DFT results

## Rb2HfS4 [Pbca, orthorhombic]
DFT-HSE06 results
calculated min. direct gap: 3.11 eV

## Y2MgN [Cmcm, orthorhombic], without spin polarization
DFT-r2SCAN results
formation energy per atom: -0.96 eV atom⁻¹

## BaGa2As2O7 [R32, rhombohedral]
DFT-r2SCAN results
formation energy per atom: -2.02 eV atom⁻¹

## Pt4Au5 [I4/mmm, tetragonal], (211) face
r2SCAN+rVV10 results
surface energy per unit area: 1.80 J m⁻²

## GaSCl [Pca21]
TASK results
calculated E_g^dir − E_g (TASK): 0.00 eV

## PaIn [P4/mmm, tetragonal]
DFT (LDA) results
density: 12.63 g/cm3
ΔE vs. competing phases: 65 meV/atom
electronic DOS g(E_F): 1.85 per eV per atom

## CdInAsS [R3m, rhombohedral]
DFT-HSE06 results
mean atomic volume: 27.1 Å³/atom

## Pr3Cu4Si4 [Immm, orthorhombic]
DFT-r2SCAN results
TDDFT reflectance at 58.4 nm: 2.8 %
TDDFT reflectance at 30.4 nm: 0.93 %
TD-DFT optical penetration depth δ_p at λ = 58.4 nm: 16.1 nm
TD-DFT optical penetration depth δ_p at λ = 30.4 nm: 28.2 nm
1/e absorption depth at 30.4 nm normalised to that at 58.4 nm: 1.75

## HoAu3Al7 [R-3c], wavelength: 633, thickness: 10
DFT-PBEsol results
b*: 0.0
CIELAB chroma C*_ab: 1
integrated solar absorptance A_sol of an optically flat surface: 40 %
visible light transmittance of a film 10 nm thick: 13 %
energy width of the hyperbolic regime: 0.00 eV
polarization contrast in reflectance at 633 nm: 3 points

## LiPaPd6 [P4/mmm]
DFT-r2SCAN results
bulk resistivity times mean free path, ρ_0λ: 21.0 10⁻¹⁶ Ω m²
product of bulk resistivity and mean free path along the most favourable axis: 20.0 10⁻¹⁶ Ω m²
resistivity–mean free path product along the least favorable axis: 23.4 10⁻¹⁶ Ω m²
current spin polarization P (majority minus minority): 0.00 %

## BaAu2S2 [I41/amd]
HSEsol results
formation energy per atom: -1.04 eV atom⁻¹

## La3SmCr4O12 [Pm, monoclinic]
r2SCAN+U results
remark: without LO-TO splitting
highest Γ-point phonon frequency: 726 cm⁻¹

## SrPt2As2 [P2_1/c, monoclinic]
r2SCAN+rVV10, from the Fermi surface results
average plasma frequency: 2.99 eV

## Ru5Ir4 [I4/mmm, tetragonal]
Meep, on r2SCAN results
wire grid polarizer contrast ratio at 365 nm: 35.4 dB
optical transmission through the wire-grid polarizer (WGP) at 365 nm: 75 %

## AlZr4N3 [P6_3/mmc, hexagonal]
DFT-r2SCAN results
modulus of rigidity (G): 123 GPa
E: 303 GPa

## In2SbSe [P4/mmm]
DFT-r2SCAN results
incompressibility: 58 GPa

## SrCuGe3 [I4mm, tetragonal]
DFT-r2SCAN results
mean atomic volume: 19.9 Å³/atom

## LaCoSi3 [I4mm, tetragonal]
linear response in r2SCAN results
electron-phonon mass enhancement parameter λ at the r2SCAN level: 0.39

## AgSn4Se5 [I4/m, tetragonal]
r2SCAN+rVV10 results
incompressibility: 60 GPa

## BaPtGe3 [I4mm, tetragonal]
DFT-r2SCAN results
incompressibility: 84 GPa

## CuCo4InSe8 [F-43m, cubic]
DFT-HSE06 results
BTE-calculated a-axis lattice thermal conductivity κ_L at T = 300 K at the HSE06 level: 9.60 W/m·K
lattice contribution to the thermal conductivity along b at 300 K (Boltzmann transport, HSE06 hybrid functional): 9.60 W/m·K
HSE06 κ_ph(300 K) along the crystallographic c axis from the Peierls–Boltzmann equation: 9.60 W/m·K
phonon mean-free-path at a normalised accumulated thermal conductivity of 0.5 at 300 K (Peierls–Boltzmann equation, HSE06): 118.2 nm
Tr(κ_L)/3 of the isotope-pure crystal at 300 K from the phonon Boltzmann equation with HSE06: 9.74 W/m·K
HSE06-BTE ratio of four-phonon to total scattering for heat-conducting modes at T = 300 K: 5.1 %

## Ca2BeSi2O7 [P-421m]
Boltzmann equation in the hybrid HSE06 results
relative coherence contribution to the lattice thermal conductivity at 300 K (BTE, HSE06): 19.99 %
anisotropy factor κ_lat(max)/κ_lat(min) at T = 300 K from the BTE with the HSE06 hybrid functional: 1.29
min. principal κ_L (300 K, BTE, HSE06): 2.80 W/m·K
mean relative phonon linewidth at 300 K (HSE06): 2.9 %
average κ_L at 300 K (HSE06, BTE): 3.34 W/m·K

## zinc-blende ZnS [F-43m]
DFT-HSE06 results
BTE-calculated a-axis lattice thermal conductivity κ_L at T = 300 K at the HSE06 level: 35.36 W/m·K
lattice contribution to the thermal conductivity along b at 300 K (Boltzmann transport, HSE06 hybrid functional): 35.36 W/m·K
HSE06 κ_ph(300 K) along the crystallographic c axis from the Peierls–Boltzmann equation: 35.36 W/m·K
phonon mean-free-path at a normalised accumulated thermal conductivity of 0.5 at 300 K (Peierls–Boltzmann equation, HSE06): 305.1 nm
Tr(κ_L)/3 of the isotope-pure crystal at 300 K from the phonon Boltzmann equation with HSE06: 39.44 W/m·K
HSE06-BTE ratio of four-phonon to total scattering for heat-conducting modes at T = 300 K: 18.0 %
experiment: thermal conductivity 26.6 W/(m K) (sphalerite), thermal conductivity 27 W/(m K) (300 K)

## Ho2PtBr2 [R-3m, rhombohedral]
rev-vdW-DF2 results
mean atomic volume: 27.3 Å³/atom